Calculated properties

PBEsol gives WReO6 (space group #139) an E − E(P4/mbm ordering) of -2.941 meV per atom.
PBE+D3(BJ) gives TaWSSe3 (space group #156) (+1.5% isotropic strain within the (0001) plane) an a-axis length of 3.366 angstrom, a unit-cell edge length c of 12.48 angstrom, a ρ of 8.594 g cm⁻³, an average nearest-neighbor distance of 2.533 angstrom, a min. W–1NN distance of 2.446 angstrom and a largest W–ligand distance in the first coordination shell of 2.561 angstrom.
PBEsol gives ordered Fe3Sn0.5Si1.5Pb (space group #156) a volume per atom of 15 Å³/atom.
PBE gives a nanosheet of ordered TiSSe0.5Te0.5 (lattice fixed to that of Zr2S2SeTe) a VBM depth below vacuum of 5.2 eV.
PET-OMat-S (machine-learned potential) predicts that SnWO5 (space group #6) (remark: without LO-TO splitting) has an ω_max(Γ) of 842 cm⁻¹.
PET-OMAD-S+D3(BJ) (machine-learned potential) gives Ag2AlGaS4 (space group I-4) (remark: without LO-TO splitting) an ω_max(Γ) of 441 cm⁻¹.
AM05 predicts that W2Rh3Co3 (space group #38) has a net spin moment of 0.1 μB per atom.
PET-OMat-S (machine-learned potential) predicts that TaRe (space group #65) has a wavenumber of the lowest-lying optical phonon at the Brillouin zone centre (negative if imaginary) of 132.1 cm⁻¹.
PBE predicts that Li2SnF6 (space group P-31m) (+0.5% uniaxial strain along [11-20]) has an a-axis length of 5.047 angstrom, a unit-cell edge length c of 4.625 angstrom, a ρ of 4.001 g cm⁻³, an average nearest-neighbor distance of 2.018 angstrom, a min. Li–1NN distance of 2.053 angstrom and a largest Li–ligand distance in the first coordination shell of 2.065 angstrom. As measured, unstrained Li2SnF6 (α, Li2ZrF6 type, P-31m) has a = 4.95, c = 4.56 Å (low-temperature phase).
PBEsol gives ZrPtSi4 (space group #38) (pressurized to 12 GPa) an average DOS within approximately ±0.2 eV of the Fermi level of 0.442 states/eV per atom.
LDA+U gives MnAl2O4 spinel a highest spin moment of any atom of 4.422 Bohr magnetons. As measured, it has an ordered moment of 3.3 μB (spinel, for Mn, neutron diffraction).
PBEsol predicts that AuTe2Cl (space group #63) (pressurized to 2 GPa) has a volume per atom of 25 Å³/atom. When AuTe2Cl (Cmcm) at ambient pressure is measured, the volume is 26.16 Å³/atom (diffraction).
WC predicts that a nanosheet of In6TeS2Se3 (remark: doubtful) has an electron affinity (EA) of 4.2 eV.
PBE gives TiSi2O6 (space group #5) a formation enthalpy of -2.8 eV per atom.
GW (G0W0 from PBE) gives CuAu-ordered Ga0.5Al0.5N (space group #115) (-1% uniaxial strain parallel to [001]) a calculated direct gap Eg,dir of 4.353 eV.
PBE predicts that rhombohedral KNbO3 (+1% uniaxial strain parallel to [11-20]) (remark: without LO-TO splitting) has an ω_max(Γ) of 599 cm⁻¹. In experiments on unstrained KNbO3 (R3m), the highest zone-centre phonon is 600 cm⁻¹ (A1(TO) frequency).
RPBE predicts that MgZn2O3 (space group Imm2) (remark: doubtful: it includes the strain energy of another functional's geometry) has a formation enthalpy of -1.6 eV per atom.
PBE+D3(BJ) predicts that SnPtS4 (space group #10) has a bulk elastic modulus of 45 GPa.
PBE predicts that ZrSiCSn (space group #156) has a ρ of 5.390 g cm⁻³, an average nearest-neighbor distance of 2.147 angstrom, an a-axis length of 3.360 angstrom, a unit-cell edge length c of 7.877 angstrom and an average nearest-neighbor distance at the 4-coordinate Zr site of 2.880 angstrom.
PBEsol gives ScCu2InO4 (space group #12) (remark: doubtful) a static εr of 11.
LDA predicts that GeSi2O6 (space group C2) (+2.4% uniaxial strain along [001]) has a strain energy per atom of 2.303 meV per atom and a tension-positive uniaxial stress of 2.475 GPa.
SevenNet-l3i5+D3(BJ) (machine-learned potential) predicts that ordered InGa0.5Al0.5O3 (space group #187) has an elastic stiffness c44 of 97.76 GPa, a Poisson's ratio νH in the Hill approximation of 0.310, a speed of sound (longitudinal, polycrystalline) of 6.763 km/s, a polycrystalline shear wave velocity of 3.551 km/s and a Debye temperature ΘD from the average sound velocity of 525.0 K.
PBE predicts that MgCo2Sn2S2 (space group #12) (-4.5% (001) biaxial strain, out-of-plane dimension fixed) has an average DOS within approximately ±0.2 eV of the Fermi level of 0.513 states/eV per atom, a highest spin moment of any atom of 0.000 Bohr magnetons, a strain energy per atom of 40.78 meV per atom and a mean in-plane stress σ∥ (positive = tensile) of -9.158 GPa.
PBE gives Ta2O5 (space group #25) (+2% isotropic strain within the (100) plane) a hole eff. mass (directional harmonic avg.) of 1.975 m0, a strain energy per atom of 13.32 meV per atom and a mean in-plane stress σ∥ (positive = tensile) of 7.940 GPa.
SevenNet-l3i5 (machine-learned potential) gives ZnMnTe2 (space group Pmmm) (+2.25% biaxial strain in the (010) plane, other dimensions held) a strain energy per atom of 7.514 meV per atom and a mean in-plane stress σ∥ (positive = tensile) of 2.169 GPa.
PBEsol predicts that ordered Ge0.25Si0.75O2 (space group #65) (+0.8% isotropic strain within the (001) plane) has a hole eff. mass (directional harmonic avg.) of 1.264 m0, a strain energy per atom of 1.314 meV per atom and a mean in-plane stress σ∥ (positive = tensile) of 3.651 GPa.
HSE06@PBE gives TaNbO5 (space group #31) (+0.75% isotropic strain within the (010) plane) a calculated direct gap Eg,dir of 4.584 eV.
PBE+D3(BJ) gives As2Se3 (space group #12) (+2% uniaxial strain parallel to [001]) a largest As–ligand distance in the first coordination shell of 2.788 angstrom and a mean lateral strain ε_lat of -0.408 %.
PBEsol predicts that CoCu4O5 (space group #156) has a ρ of 5.936 g cm⁻³, an average nearest-neighbor distance of 1.891 angstrom, an a-axis length of 3.086 angstrom, a unit-cell edge length c of 26.68 angstrom and an average nearest-neighbor distance at the 4-coordinate Cu site of 1.938 angstrom.
PBEsol predicts that ordered In0.5Ga0.5P0.5Sb0.5 (space group #160) has an average DOS within approximately ±0.2 eV of the Fermi level of 0.144 states/eV per atom.
HSE06@PBE predicts that cubic Ba2BiTaO6 (uniaxially strained by +3% along [111], zero transverse strain) has a calculated direct gap Eg,dir of 3.757 eV. In the lab, Ba2BiTaO6 (R-3) shows a band gap of 3.2 eV (film, 40 nm, optical absorption).
PET-MAD-S 1.6+D3(BJ) (machine-learned potential) gives ordered W0.75Mo0.25Se2 (space group #44) (+2% isotropic strain within the (010) plane) a volume per atom of 22 Å³/atom.